Calculated properties

When SnCa3Se4 (P4/mmm, tetragonal) (-2.4% biaxial strain in the (001) plane) is calculated with HSEsol, the calculated smallest direct gap is 0.353 eV.
We ran MS2 on Zn3MgSe2Te2 (P3m1, trigonal) (at 2 GPa) and found that its calculated band gap is 1.2 eV.
We ran HISS on RhSrNaF6 (P312, trigonal) and found that its lowest optical phonon at the zone centre (negative if imaginary) is 66.01 cm⁻¹.
We ran DFT (PBEsol) on Al2PBi (Pmc21, orthorhombic) and found that its elastic Debye temperature is 283.3 K.
We ran PET-OMat-S (machine-learned potential) on BiMnLaO6 (P312, trigonal) (remark: not the ground state) and found that its lowest optical phonon at the zone centre (negative if imaginary) is 109.3 cm⁻¹.
We ran DFT (PBEsol) on Na5NCl2 (R-3m, rhombohedral) and found that its calculated band gap is 0.0 eV.
When CaLi2Si (F-43m, cubic) is calculated with DFT-LDA, the formation energy is -0.3 eV/atom.
When Al3CuP2Se2 (P-4m2, tetragonal) is calculated with PET-OMAD-S (machine-learned potential), the shear modulus (Hill average) is 35.16 GPa, the Young's modulus (Hill average) is 91.51 GPa, the elastic constant C11 is 133.1 GPa, the elastic constant C12 is 37.42 GPa, the elastic constant C13 is 60.98 GPa and the elastic constant C33 is 105.8 GPa.
In the lab, ReSTe (F-43m) shows a volume of 21.19 Å³/atom (diffraction). We ran LAK on ReSTe (F-43m, cubic) and found that its volume is 23 Å³/atom.
When ZrAg2Cl6 (R-3, rhombohedral) (-1% biaxial strain in the (0001) plane) is calculated with M08-SO, the calculated smallest direct gap is 7.057 eV.
We ran r2SCAN meta-GGA on Al5PtTi (P4/mmm, tetragonal) and found that its lattice constant a is 4.163 Å, its lattice constant c is 6.595 Å, its density is 5.489 g/cm³ and its mean distance to the nearest neighbour is 2.602 Å.
We ran r2SCAN meta-GGA on SnV3C2Ge2 (Pmm2) and found that its density of states within about 0.2 eV of the Fermi level is 0.588 states/eV per atom, its spin polarisation near the Fermi level is 45.38 % and its largest spin moment on one atom is 1.401 μB.
We ran HSE06 hybrid DFT on thallium tantalum selenide (I-43m, cubic) and found that its calculated band gap is 3.0 eV.
We ran HSE06 hybrid DFT on CdHgS2 (P-4m2) (at 4 GPa) and found that its volume is 24 Å³/atom.
When SnGe2C5 (R3m, rhombohedral) is calculated with r2SCAN meta-GGA, the density of states within about 0.2 eV of the Fermi level is 0.071 states/eV per atom.
When hafnium molybdate (P-3m1, trigonal) (-3.6% biaxial strain in the (0001) plane) is calculated with HSE06+D3, the lattice constant a is 5.615 Å, the lattice constant c is 6.512 Å, the density is 4.654 g/cm³, the mean distance to the nearest neighbour is 1.763 Å, the shortest distance from Mo to its first shell of neighbours is 1.694 Å and the longest distance from Mo to its first shell of neighbours is 1.764 Å.
We ran HSE06 hybrid DFT on Zr2Si3C4Ge (I-4m2, tetragonal) and found that its lowest optical phonon at the zone centre (negative if imaginary) is 66.05 cm⁻¹.
When Ga2In2Cd4SrBa (Amm2, orthorhombic) is calculated with DFT-LDA, the volume is 24 Å³/atom.
When Sn4SiGe3 (R3m, rhombohedral) is calculated with PET-OMAD-S (machine-learned potential) (remark: without LO-TO splitting), the highest zone-center phonon frequency is 321 cm-1.
When Zn2CdMgSe4 (I-42m, tetragonal) is calculated with r2SCAN meta-GGA, the volume is 25 Å³/atom.
We ran PET-MAD-S 1.6 (machine-learned potential) on Ca3SrTe2S2 (Cmmm, orthorhombic) (-1.5% biaxial strain in the (001) plane) and found that its energy relative to the unstrained cell is 3.812 meV/atom and its mean in-plane stress, positive in tension is -1.455 GPa.
We ran r2SCAN meta-GGA on HgAgCuGeSe3Te (P1, triclinic) and found that its density of states within about 0.4 eV of the Fermi level is 0.129 states/eV per atom, its highest zone-centre vibration of the computed cell is 253.0 cm⁻¹ and its energy of mixing from Ag2HgGeSe3Te and Cu2HgGeSe3Te in the Cm structure is -0.443 meV/atom.
We ran DFT-LDA on NaCl-type scandium monosulfide (remark: without LO-TO splitting) and found that its highest zone-center phonon frequency is 341 cm-1.
When AlBAs2 (R3m, rhombohedral) is calculated with PBEsol on HSE06 bands + SOC, the electron mobility at 300 K (mean over directions) is 422.1 cm²/(V s), the electron mobility at 300 K (in the basal plane) is 397.9 cm²/(V s), the electron mobility at 300 K (along c) is 470.5 cm²/(V s), the electron mobility at 300 K (along the stress) is 397.9 cm²/(V s) and the electron mobility at 300 K (across the stress, on average) is 434.2 cm²/(V s).